At the PET-OMAD-S (machine-learned potential) level, W4Ti (space group I4/m) shows a shear modulus (Hill average) of 92.61 GPa, a Young's modulus (Hill average) of 247.1 GPa, an elastic constant C11 of 365.2 GPa, an elastic constant C12 of 185.6 GPa, an elastic constant C13 of 188.6 GPa and an elastic constant C33 of 377.7 GPa. At the DFT (r2SCAN) level, AlB3N4 (space group P-6m2) (at a pressure of 6 GPa) shows a density of states within about 0.4 eV of the Fermi level of 0.156 states/eV per atom. According to vdW-DF-cx, Sb3GaP4 (space group Cm) (at the lattice parameters of In3GaP4) has a density of states within about 0.2 eV of the Fermi level of 0.412 states/eV per atom. According to DFT (r2SCAN), LaPb2TaO6 (space group Fm-3m) has a hole mass (harmonic mean over directions) of 0.551 m_e. According to WC, RhNiAl2 (space group P4/mmm) has a density of states within about 0.2 eV of the Fermi level of 0.440 states/eV per atom and a mean Fermi velocity of 4.497 10⁵ m/s. At the DFT (PBE) level, Pb2SbBr (space group P3m1) (biaxially strained by +1.5% in the (0001) plane, cell otherwise fixed) shows a hole mass (harmonic mean over directions) of 1.363 m_e, an energy relative to the unstrained cell of 2.668 meV/atom and a mean in-plane stress, positive in tension of 0.743 GPa. At the DFT (PBE) level, NbWS4 (space group Cmmm) shows a volume of 19.5 Å³ per atom. At the DFT (PBEsol) level, Ba4Ta2O9 (space group P63/m) (biaxial ε∥ = -1.2%, (0001) plane) shows a lattice constant a of 5.974 Å, a lattice constant c of 16.66 Å, a density of 6.805 g/cm³, a mean distance to the nearest neighbour of 2.140 Å, a shortest distance from Ba to its first shell of neighbours of 2.603 Å and a longest distance from Ba to its first shell of neighbours of 3.271 Å. As measured, unstrained Ba4Ta2O9 (P63/m) has a = 6.189, c = 16.128 Å (diffraction). According to vdW-DF-cx, LiAlBiNbO6 (space group Pm) has a volume of 11.9 Å³ per atom. At the DFT-LDA level, h-BN (space group P63/mmc) shows a volume of 8.7 Å³ per atom. In experiments on BN (P63/mmc), the volume is 9.04 Å³/atom (diffraction). At the DFT (PBE) level, CrMn22B3C3 (space group R3m) shows a volume of 9.8 Å³ per atom. According to DFT (PBEsol), Na3Cu5O4 (space group Cm) (biaxial ε∥ = -2.4%, (001) plane) has a longest distance from O to its first shell of neighbours of 1.853 Å. At the DFT-LDA level, Ta2O5 (space group Pmm2) (biaxially strained by +1.6% in the (001) plane, cell otherwise fixed) shows a mean distance to the nearest neighbour of 1.943 Å, a shortest distance from Ta to its first shell of neighbours of 1.926 Å and a longest distance from Ta to its first shell of neighbours of 2.375 Å. At the DFT (r2SCAN) level, MgCd4O5 (space group Cm) shows a volume of 15.3 Å³ per atom. At the DFT-LDA level, Ga-III (space group I4/mmm) shows a mean distance to the nearest neighbour of 2.877 Å, a lattice constant a of 2.877 Å, a lattice constant c of 4.111 Å and a mean distance from the Ga site to its 12 nearest neighbours of 2.887 Å. According to DFT (r2SCAN), V2InSe2O10 (space group P1) has a largest spin moment on one atom of 1.820 μB. According to SevenNet-0 (machine-learned potential), NaFeAsO4 (space group Pnma) (remark: not the ground state) has a lowest optical phonon at the zone centre (negative if imaginary) of 42.43 cm⁻¹. According to hybrid DFT (HSE06), trigonal Te (biaxial ε∥ = +3.6%, (0001) plane) (remark: doubtful: the step to a band edge, which was taken from another method's bands, may not hold here) has a calculated band gap of 0.53 eV. When unstrained Te (hexagonal, P3121) is measured, the band gap is 0.32 eV (electrical conductivity). According to DFT-LDA, wurtzite SiC (biaxial ε∥ = -0.75%, (0001) plane) has a volume of 10.1 Å³ per atom. As measured, unstrained SiC (P63mc) has a volume of 10.34 Å³/atom (diffraction). At the DFT (r2SCAN) level, PdAu4Cu3Sn4 (space group C2/m) (at a pressure of 6 GPa) shows a longest distance from Au to its first shell of neighbours of 2.895 Å and a change in volume of -4.912 %. At the DFT (PBE) level, Cd3Zn3P4 (space group P-43m) shows a density of 5.099 g/cm³, a mean distance to the nearest neighbour of 2.568 Å, a lattice constant a of 5.982 Å and a mean distance from the Cd site to its 4 nearest neighbours of 2.683 Å. At the GW (G0W0 from PBE) level, zincblende GaAs (space group F-43m) shows a calculated band gap of 0.62 eV. Experiment gives it a band gap of 1.43 eV (sphalerite, at Γ). According to HSE06@PBE, LaYAl2O6 (space group R32) (biaxial ε∥ = +0.5%, (0001) plane) has a calculated smallest direct gap of 6.735 eV. According to DFT (r2SCAN), cubic CaSnO3 has a density of 5.272 g/cm³, a mean distance to the nearest neighbour of 2.178 Å, a lattice constant a of 4.023 Å and a mean distance from the Ca site to its 12 nearest neighbours of 2.845 Å. Experiment gives CaSnO3 (Pm-3m) a = 3.8 Å (diffraction). Experiment gives CaSnO3 (perovskite type, Pnma) a density of 5.572 g/cm³ (X-ray cell volume). At the hybrid DFT (HSE06) level, WMo3S8 (space group Pmm2) (under +3.6% shear between [100] and [010]) shows a calculated band gap of 1.34 eV. According to DFT (PBE), TiMo2NiGe8 (space group Pm) (biaxially strained by -3% in the (010) plane, cell otherwise fixed) has a mean distance to the nearest neighbour of 2.530 Å, a shortest distance from Ti to its first shell of neighbours of 2.535 Å and a longest distance from Ti to its first shell of neighbours of 2.683 Å. According to HSEsol, Pb5SeTe4 (space group I4/mmm) has a calculated smallest direct gap of 0.886 eV. At the PBE0@PBE level, a sheet of In4Ga2Se5S (+0.75% biaxial strain in its plane) shows a calculated band gap of 3.04 eV. According to MACE-MPA-0 (machine-learned potential), TlIn3SbBi3 (space group Amm2) (biaxial ε∥ = +3%, (001) plane) has a volume of 31.5 Å³ per atom. According to DFT (PBE), HfSnO4 (space group Cmmm) has an energy of formation of -2.59 eV per atom. At the CHGNet 0.3.0+D3(BJ) (machine-learned potential) level, TaNb3N4 (space group Pmm2) (-3% [010] uniaxial strain) shows an energy relative to the unstrained cell of 12.84 meV/atom and a uniaxial stress, positive in tension of -11.20 GPa. According to rVV10, W4SeTe7 (space group P3m1) has a mean electron mass of 0.53 electron masses.